DFT results

Experiment gives AgGaSe2 (I-42d) a volume of 24.42 Å³/atom (diffraction).
Task: estimate the MS2 result for chalcopyrite AgGaSe2.
Answer: V/N 24.6 Å3/atom

When AuTeI (P21/c) is measured, the volume is 32.36 Å³/atom (diffraction).
Q: What does B3LYP give for AuTeI (P21/c, No. 14) (remark: it relaxed far from the starting structure)?
A: The V/N is 62.1 Å3/atom.

Task: estimate the BLYP result for TmNi2B2C (I4/mmm, No. 139).
Answer: V/N 11.1 Å3/atom

In the lab, Eu2W3O12 (C2/c) shows a volume of 13.89 Å³/atom (diffraction).
Task: estimate the GGA-PBE result for Eu2W3O12 (C2/c).
Answer: V/N 14.7 Å3/atom

Q: What does LAK give for Sc5Ge3 (P63/mcm, No. 193)?
A: The V/N is 20.5 Å3/atom.

In experiments on BaYb2CuO5 (Pnma), the volume is 13.28 Å³/atom (diffraction).
Task: estimate the r²SCAN+D4 result for BaYb2CuO5 (Pnma, No. 62).
Answer: V/N 13.1 Å3/atom

Experiment gives Gd2O3 (Ia-3) a volume of 15.80 Å³/atom (293 K, diffraction).
Q: What does GGA-PBE give for cubic Gd2O3?
A: The V/N is 16.0 Å3/atom.

In the lab, GaAs (F-43m) shows a volume of 22.59 Å³/atom (diffraction).
Q: What does r²SCANh give for zinc-blende GaAs?
A: The V/N is 22.6 Å3/atom.

Experiment gives FeCO3 (R-3c) a volume of 9.77 Å³/atom (diffraction).
Task: estimate the PBE+U result for calcite-type FeCO3.
Answer: V/N 10.2 Å3/atom

Experimentally, Ba5Nb4O15 (P-3m1) has a volume of 14.28 Å³/atom (298 K, diffraction).
Q: What does DFT-LDA give for Ba5Nb4O15 (P-3m1, No. 164)?
A: The V/N is 13.7 Å3/atom.

Experimentally, GeTe (Fm-3m) has a volume of 26.81 Å³/atom (diffraction).
Task: estimate the optB86b-vdW result for α-GeTe (R3m, No. 160).
Answer: V/N 27.4 Å3/atom

Experimentally, GaCl3 (C2/m) has a volume of 29.31 Å³/atom (diffraction).
Task: estimate the r2SCAN meta-GGA result for GaCl3 (C2/m).
Answer: V/N 31.0 Å3/atom

Measurements on TiB2 (P6/mmm) find a volume of 8.59 Å³/atom (diffraction).
Task: estimate the PET-MAD (a learned potential that was trained on r²SCAN), at its own relaxed structure and not DFT's result for hexagonal TiB2.
Answer: V/N 8.5 Å3/atom

Experimentally, FeAl (Pm-3m) has a volume of 12.32 Å³/atom (diffraction).
Q: What does GGA-PBE give for B2 FeAl?
A: The V/N is 11.9 Å3/atom.

When HfCo (Pm-3m) is measured, the volume is 15.84 Å³/atom (diffraction).
Task: estimate the rev-vdW-DF2 result for B2 HfCo (Pm-3m, No. 221).
Answer: V/N 15.2 Å3/atom

Q: What does AM05 give for cubic Rb2TeBr6?
A: The V/N is 37.2 Å3/atom.